Calculated properties

At the PBE+U level, GdNdFe12P7 (P-6) shows a volume of 12.3 Å³ per atom.
According to PBE+D3(BJ), a sheet of GeSnS2Se2 has an electron affinity of 5.54 eV.
At the r²SCANh level, HfGeO4 (No. 115) (on the lattice of HfTiO4) shows a calculated smallest direct gap of 2.151 eV.
At the MACE-MPA-0 (machine-learned potential) level, Co2Ir2NiCu3 (P1) (+1.6% biaxial strain in the (001) plane) shows a volume of 12.6 Å³ per atom.
At the TPSS level, K2ClBr (No. 166) shows a calculated band gap of 4.92 eV.
As measured, HfSrO3 (Pnma) has a band gap of 6.1 eV (film, spectroscopic ellipsometry). According to PBEsol, HfSrO3 (No. 127) has a calculated smallest direct gap of 3.895 eV.
At the MACE-MPA-0 (machine-learned potential) level, Li5BiO (F-43m) (remark: without LO-TO splitting) shows a highest zone-center phonon frequency of 751 cm⁻¹.
According to PBEsol, γ′-AlNi3 (remark: without LO-TO splitting) has a highest zone-center phonon frequency of 344 cm⁻¹.
Measurements on unstrained SnCs2I6 (Fm-3m) find a volume of 43.67 Å³/atom (293 K, diffraction). At the PBEsol level, vacancy-ordered double perovskite SnCs2I6 (+1.5% biaxial strain in the (001) plane) shows a volume of 43.3 Å³ per atom.
At the LDA level, AlCoW (No. 151) shows a volume of 12.9 Å³ per atom.
According to PBEsol, BaAl2HfO6 (P4/mmm) (at 5 GPa) has a change in volume of -2.323 %.
In the lab, Ni3Mn (Pm-3m) shows a saturation moment per atom of 1.1 μB (Cu3Au type, 0 K, ordered). At the r²SCAN+rVV10 level, L12 Ni3Mn shows a net magnetic moment of 1.39 μB per atom.
According to PBEsol, Cu2La (No. 191) has a formation energy of -0.17 eV per atom.
At the PBEsol level, Al3GaN4 (No. 8) (-2.25% biaxial strain in the (001) plane, other dimensions held) shows a mean distance to the nearest neighbour of 1.869 Å, a shortest distance from N to its first shell of neighbours of 1.857 Å and a longest distance from N to its first shell of neighbours of 1.923 Å.
At the rev-vdW-DF2 level, Pb2CdBr6 (P3m1) shows a density of 5.630 g/cm³, a mean distance to the nearest neighbour of 2.974 Å, a lattice constant a of 4.241 Å, a lattice constant c of 19.06 Å and a mean distance from the Br site to its 3 nearest neighbours of 2.974 Å.
According to PBEsol, VMnAsSb (No. 156) (at 4 GPa) has a change in volume of -3.700 %.
At the PBE level, Ga4Al4NP7 (Cm) shows a formation energy of -0.47 eV per atom.
At the PET-OMat-S (machine-learned potential) level, AlSc3Y3N7 (No. 160) shows an elastic constant C44 of 115.8 GPa.
According to PBEsol, BiRuO3 (R3c) (at 5 GPa) has an elastic constant C33 of 274.3 GPa, an elastic constant C44 of 94.61 GPa, a Poisson's ratio (Hill average) of 0.358, a longitudinal speed of sound in a polycrystal of 5.465 km/s, a transverse speed of sound in a polycrystal of 2.568 km/s and an elastic Debye temperature of 381.4 K.
According to SevenNet-0 (machine-learned potential), Ge2Si9C (No. 156) (+0.8% biaxial strain in the (0001) plane) has an energy relative to the unstrained cell of 1.059 meV/atom and a mean in-plane stress, positive in tension of 1.104 GPa.
At the CHGNet 0.3.0 (machine-learned potential) level, AlGa2P3 (No. 156) shows a volume of 20.9 Å³ per atom.
At the PBE+D3(BJ) level, Al3As2Sb (No. 6) (remark: doubtful: it includes the strain energy of another functional's geometry) shows a formation energy of -0.27 eV per atom.
At the PBE level, TiSiO4 (Cmmm) shows a hole mass (harmonic mean over directions) of 1.899 m_e, a shear modulus (Hill average) of 144.5 GPa, a Young's modulus (Hill average) of 359.9 GPa, a Poisson's ratio (Hill average) of 0.245 and a longitudinal speed of sound in a polycrystal of 10.17 km/s.
At the PBEsol level, a two-dimensional crystal of HAlO2 (remark: doubtful) shows a shortest distance from O to its first shell of neighbours of 0.975 Å.
At the LDA level, RbLi4La (P6/mmm) (-3% uniaxial strain along [0001]) shows a density of states within about 0.2 eV of the Fermi level of 0.884 states/eV per atom, an energy relative to the unstrained cell of 1.419 meV/atom and a uniaxial stress, positive in tension of -0.362 GPa.
Experiment gives unstrained CsO4Cl (F-43m) a volume of 21.01 Å³/atom (diffraction). According to revPBE, cubic CsO4Cl (+2.4% biaxial strain in the (111) plane) has a volume of 23.7 Å³ per atom.
At the r2SCAN level, a sheet of Ga4SeS3 (+1.6% uniaxial strain in its plane, at right angles to a shortest lattice vector) (remark: doubtful) shows an ionization potential of 6.31 eV.
At the PBEsol level, AlRu2Mo (No. 225) (at 6 GPa) shows a lattice constant a of 6.012 Å, a density of 9.935 g/cm³, a mean distance to the nearest neighbour of 2.603 Å, a shortest distance from Ru to its first shell of neighbours of 2.603 Å, a longest distance from Ru to its first shell of neighbours of 2.603 Å and a change in volume of -2.123 %.
According to LDA, Hf2CaBaO6 (No. 107) has a volume of 13.7 Å³ per atom.
At the r2SCAN level, B20 CoGe (No. 198) (at 6 GPa) shows a lowest optical phonon at the zone centre (negative if imaginary) of 148.0 cm⁻¹.
At the PBE level, ZnB4In (No. 47) (remark: doubtful: it includes the strain energy of another functional's geometry) shows a formation energy of 0.48 eV per atom.
According to r2SCAN, TiTa2NbO8 (Imm2) has a calculated band gap of 0.00 eV.